barium radium selenide (BaRaSe$_{2}$) (No. 123), SL with (m, n) = (1, 1); GAM; directionally averaged hole effective mass (harmonic mean): 0.519 m₀
SrAu2Zn2 (Fmmm); BEEF-vdW; theoretical bandgap: 0.00 eV
lanthanum cadmium copper silicide (La$_{2}$CdCuSi$_{2}$) (No. 187); PET-OMat-S (machine-learned potential); Voigt–Reuss–Hill shear modulus: 42.03 GPa; aggregate Young's modulus Y (VRH): 105.5 GPa; C11: 145.2 GPa; C12: 47.14 GPa; C13: 50.72 GPa; C33: 81.80 GPa
Ta$_{4}$CuNi$_{2}$ intermetallic (No. 65); DFT-PBEsol; density of states within about 0.2 eV of the Fermi energy: 0.947 states/eV per atom
BaAu2SnS4 (I222); DFT-PBEsol; lowest zone-center optical phonon frequency (negative if imaginary): 38.35 cm^-1
BaZnSn intermetallic (No. 12); DFT-PBEsol; heat of formation: -0.51 eV atom⁻¹
Ga$_{5}$N$_{4}$As (No. 119); DFT-PBEsol; bulk modulus B$_{0}$: 147 GPa
AgInSn (P42/mmc); DFT-PBEsol; volume per atom: 24.1 Å³ per atom
Mo$_{2}$Ru$_{3}$Ni intermetallic (No. 187), [11$\bar{2}$0]–[1$\bar{1}$00] shear strain: +6.75%; PBEsol+DMFT; theoretical bandgap: 0.00 eV
Al2BAs3 (Imm2), -0.5% biaxial strain in the (100) plane; HSE03; theoretical bandgap: 1.25 eV
copper indium telluride (Cu$_{5}$InTe) (No. 123); DFT-PBEsol; bulk modulus B$_{0}$: 107 GPa
vanadium molybdenum silicide (V$_{2}$MoSi) (No. 40); hybrid DFT (HSE06); theoretical bandgap: 0.00 eV
Zr$_{2}$Fe$_{2}$Al intermetallic (No. 71), -3% [100] uniaxial strain; PBEsol+DMFT; theoretical bandgap: 0.00 eV
Sn$_{2}$Pt$_{2}$S$_{7}$Te (No. 8); PET-MAD-S 1.6 (machine-learned potential); Voigt–Reuss–Hill shear modulus: 26.77 GPa; aggregate Young's modulus Y (VRH): 67.42 GPa; Poisson's ratio (Hill): 0.260; longitudinal acoustic velocity (polycrystalline average): 3.765 km/s; shear sound speed (polycrystalline): 2.146 km/s; Debye temperature from elastic constants: 248.5 K
Ta3Mn2Fe (P4/mmm); DFT (LDA); magnetic moment per atom: 0.09 μ_B/atom
copper oxide (CuO) (No. 131), -1.2% [001] uniaxial strain; DFT (r2SCAN); theoretical bandgap: 0.00 eV
Fe$_{2}$CoPtNi$_{2}$ intermetallic (No. 99), ε$_{biax}$ = -0.8% in the (110) plane; PET-OMat-S (machine-learned potential) (remark: without LO-TO splitting); highest-frequency Γ mode without LO–TO splitting: 270 cm^-1
NiPt$_{2}$Cu$_{2}$Ga intermetallic (No. 10); HSEsol; theoretical bandgap: 0.00 eV
Cu (Fm-3m), +1% uniaxial strain along [110]; WC; theoretical bandgap: 0.00 eV [experimental value: unstrained Cu (Fm-3m): band gap = 0 eV (a metal, no gap)]
magnesium indium tin oxide (MgIn$_{2}$SnO$_{6}$) (No. 146), uniaxial ε_[1$\bar{1}$00] = +1%, ε$_{⊥}$ = 0; PBEsol+D3; theoretical bandgap: 1.77 eV
wurtzite SiC, ε$_{biax}$ = +0.8% in the (11$\bar{2}$0) plane; DFT-PBEsol; lowest zone-center optical phonon frequency (negative if imaginary): 253.0 cm^-1; ⟨ε$_{∞}$⟩: 7.188; n$_{∞}$ (orientational average): 2.681 [experimental value: unstrained SiC (2H, P63mc): refractive index = 2.6686 (at 500 nm); unstrained SiC (P63mc): electronic permittivity = 6.84 (along c, long-wavelength limit of Cauchy fit to measured indices)]
calcium manganese iodide (Ca$_{2}$MnI$_{6}$) (No. 162); DFT (r2SCAN); largest single-site spin moment (m$_{max}$): 4.486 μ_B
Na$_{2}$TeCl$_{4}$I$_{2}$ (No. 87); vdW-DF3-opt2 (remark: doubtful: it includes the strain energy of another functional's geometry); heat of formation: -1.15 eV atom⁻¹
Zr$_{3}$S$_{2}$Se$_{4}$ (No. 164), lattice parameters set to Pt$_{3}$S$_{2}$Se$_{4}$ values; r2SCAN+D3(BJ); density of states within about 0.2 eV of the Fermi energy: 0.143 states/eV per atom